Calculated properties

rhombohedral Sc2O3 [#167] by GGA-PBE → theoretical band gap 4.2 eV [measured: Sc2O3 (bixbyite, Ia-3): band gap = 6.3 eV]
trigonal ordered BiTe0.5Se0.5 [#156], (0001)-plane biaxial strain: +2.25%, cell clamped out of plane by revPBE+D3(BJ) (remark: doubtful: the gap is so narrow that the bands may be crossed or inverted) → theoretical smallest direct gap 0.086 eV
trigonal Lu2Ge2O5 [#164], P = 8 GPa by PBE0@PBE → theoretical band gap 2.0 eV
In3BiSe3Te3, two-dimensional structure by r²SCAN → theoretical band gap 0.4 eV
tetragonal Zn2HfGe [#123] by PET-OMat-S (machine-learned potential) → volume 17 Å³/atom
SnSi2 [I41/amd] by PW91 (remark: doubtful) → density of states within about 0.2 eV of the Fermi level 0.338 states/eV per atom
monoclinic Nb2S5 [#10], P = 4 GPa by GGA-PBEsol → density 3.675 g/cm³, mean distance to the nearest neighbour 2.261 Å, shortest distance from Nb to another atom 2.302 Å
monoclinic Sc2YN3 [#12] by MACE-MPA-0+D3(BJ) (machine-learned potential) → lowest optical phonon at the zone centre (negative if imaginary) 173.8 cm⁻¹
tetragonal AlMn3 [#139] by r²SCAN → density of states within about 0.2 eV of the Fermi level 0.649 states/eV per atom, mean Fermi velocity 3.193 10⁵ m/s, spin polarisation near the Fermi level -52.99 %, largest spin moment on one atom 3.296 μB
gamma-P3N5, -3.6% uniaxial strain parallel to [001] by optB88-vdW → volume 9 Å³/atom [measured: unstrained P3N5 (Imm2): volume = 9.25 Å³/atom (diffraction)]
tetragonal Al5CuMoW [#123] by LDA → formation energy -0.2 eV/atom
trigonal ZnPbSeTe [#156] by GGA-PBEsol → volume 32 Å³/atom
TaMoS4 [P-6m2], +3% biaxial strain in the (0001) plane by LDA → density of states within about 0.2 eV of the Fermi level 0.416 states/eV per atom
tetragonal ordered LiCl0.8Br0.2 [#139], P = 8 GPa by HSE03 → theoretical smallest direct gap 7.256 eV
rhombohedral InF3 [#167] by r²SCAN (remark: doubtful: two programs disagree under PBEsol) → density 4.884 g/cm³, mean distance to the nearest neighbour 2.083 Å, lattice constant c 14.71 Å, mean distance from the In site to its 6 nearest neighbours 2.083 Å [measured: density = 4.39 g/cm³ (hexagonal, 298 K), a = 5.419, c = 14.43 Å (VF3 type)]
tetragonal Cd2Ni3Co3N2 [#115] by r²SCAN (remark: doubtful: it includes the strain energy of another functional's geometry) → formation energy 0.0 eV/atom
tetragonal MgLiF2 [#123], P = 10 GPa by PET-OMAD-S (machine-learned potential) → elastic constant C44 8.60 GPa, Poisson's ratio (Hill average) 0.364
In2AlAs3 [I-4m2] by r²SCAN (remark: doubtful: it includes the strain energy of another functional's geometry) → formation energy -0.5 eV/atom
orthorhombic AlLaO3 [#74] by WC → theoretical smallest direct gap 3.717 eV [measured: AlLaO3 (perovskite, R-3c): band gap = 5.6 eV]
trigonal PbGe7 [#156] by revTPSS (remark: doubtful: it includes the strain energy of another functional's geometry) → formation energy 0.1 eV/atom
Al2B4N5P [P3m1] by rev-vdW-DF2 → formation energy -0.4 eV/atom
tetragonal Ti5C2N3 [#139] by MACE-MPA-0 (machine-learned potential) → volume 10 Å³/atom
trigonal W2VCN2 [#156], P = 2 GPa by GGA-PBEsol → volume 11 Å³/atom
monoclinic ordered Si0.5Ge2.5N4 [#6], (001) in-plane biaxial strain of +1.6% by RPBE → electron effective mass 0.30 m_e